formula & symmetry & system & theory & remark & result & observed \\
\hline
Ta5NbC3N3 & Imm2 & - & PET-OMat-S (machine-learned potential) & - & V/N 12 Å³/atom & - \\
Mo2S3Se & P-3m1 & - & HSE06@PBE & - & computed electronic band gap 0.9 eV & Mo2S3Se (alloy, P63/mmc): optical gap = 1.79 eV (1 layer, photoluminescence) \\
ZrSi5C6 & P3m1 & - & r²SCAN & - & E_form -0.2 eV atom⁻¹ & - \\
IrSi2 & Fm-3m & [001] axis strained uniaxially by +1.2% & WC & - & electronic DOS in a window of about ±0.2 eV centered on the Fermi energy 0.344 states/eV per atom; Fermi velocity averaged over the Fermi surface 8.085 10⁵ m/s & - \\
Zr4As5P3 & Pm & - & revPBE & doubtful: it includes the strain energy of another functional's geometry & E_form -0.8 eV atom⁻¹ & - \\
Cu2Co3 & P-3m1 & - & PW91 & - & net magnetization 1.0 μ_B/atom & - \\
TaNbS5 & Cmcm & - & PBE & - & mass density 2.988 g cm⁻³; average nearest-neighbor distance 2.331 Å; lattice parameter a 9.195 Å; cell length b 11.41 Å; cell length c 9.195 Å; average distance from the S site to its 2 nearest neighbors 2.351 Å & - \\
Tl2SrPbI6 & C2/m & (001)-plane biaxial strain: -4.5% & HSE06@PBE & - & computed min. direct gap 3.106 eV & - \\